Task: estimate the r2SCAN result for Pr4Sc5Rh7O24 (space group P21/c) (remark: without LO-TO splitting).
Answer: maximum zone-center phonon frequency (no LO-TO splitting) 749 1/cm

Q: What does r2SCAN give for fergusonite LaNbO4 (space group C2/c) (remark: without LO-TO splitting)?
A: The maximum zone-center phonon frequency (no LO-TO splitting) is 803 1/cm.
When LaNbO4 (C2/c) is measured, the highest zone-centre phonon is 803.4 cm⁻¹ (monoclinic fergusonite, powder, 300 K, Raman spectroscopy).

Task: estimate the HSE06 result for RbGeCl3 (space group P21/m) (remark: without LO-TO splitting).
Answer: maximum zone-center phonon frequency (no LO-TO splitting) 323 1/cm

Q: What does r2SCAN give for Li2Pb2Te3 (space group P-3m1) (remark: without LO-TO splitting)?
A: The maximum zone-center phonon frequency (no LO-TO splitting) is 330 1/cm.

Task: estimate the r2SCAN result for Ca7Mg5Te4O24 (space group P1) (remark: without LO-TO splitting).
Answer: maximum zone-center phonon frequency (no LO-TO splitting) 751 1/cm

Task: estimate the r2SCAN result for CsTiF5 (space group P4/m) (remark: without LO-TO splitting).
Answer: maximum zone-center phonon frequency (no LO-TO splitting) 619 1/cm

Task: estimate the r2SCAN result for HfOF2 (space group R-3m) (remark: without LO-TO splitting).
Answer: maximum zone-center phonon frequency (no LO-TO splitting) 772 1/cm

Q: What does r2SCAN+rVV10 give for SrC4O4 (space group P4/m) (remark: without LO-TO splitting)?
A: The maximum zone-center phonon frequency (no LO-TO splitting) is 1841 1/cm.